First-principles data

Within PBEsol, CrMnB₄ (Pmmm, orthorhombic) (using the NbMnB₄ cell parameters) is found to have a calculated energy band gap of 0.00 eV. Within HSE06@PBE, CdMgS2 (R3m) (+0.5% biaxial strain in the (0001) plane) is found to have a calculated energy band gap of 2.75 eV. Within LDA, Sn₄S₃Se₅ (Cm, monoclinic) is found to have a calculated energy band gap of 0.22 eV. Within PBE, InAgTe2 (P-421m) (+4.5% biaxial strain in the (100) plane) is found to have a calculated energy band gap of 0.00 eV. Experiment gives unstrained InAgTe2 (I-42d) a band gap of 0.96 eV. CdSnPSb (R3m, rhombohedral) was studied in PBE+D3(BJ) (remark: doubtful: so small a gap may close between the k-points), where its calculated energy band gap equals 0.02 eV. BaSrF₄ (P4/mmm, tetragonal) was studied in TPSS, where its calculated energy band gap equals 6.95 eV. paraelectric lithium niobate (under 9 GPa pressure) was studied in HSE06@PBE, where its calculated energy band gap equals 4.65 eV. Experimentally, LiNbO3 (R3c) at ambient pressure has an optical gap of 3.83 eV (optical absorption). Within r2SCAN, SnGe (P6₃mc, hexagonal) (+0.8% uniaxial deformation along [112̄0]) is found to have a calculated energy band gap of 0.00 eV. Within PBEsol, vanadium monoselenide (Cmcm, orthorhombic) ((001) biaxial strain, ε_∥ = +3%, ε_⊥ = 0) is found to have a calculated energy band gap of 0.37 eV. Mg2Cd2SeTe3 (Fmm2) (+0.8% biaxial strain in the (001) plane) was studied in HSE06@PBE, where its calculated energy band gap equals 2.17 eV. InNO₄ (P3₂21, trigonal) (-3% uniaxial deformation along [112̄0]) was studied in GLLB-SC, where its calculated energy band gap equals 3.83 eV. cubic zinc indium sulfide was studied in HSE06@PBE, where its calculated energy band gap equals 2.35 eV. When it is measured, the band gap is 2.4 eV (spinel, 80 K, photoluminescence and resonant Raman).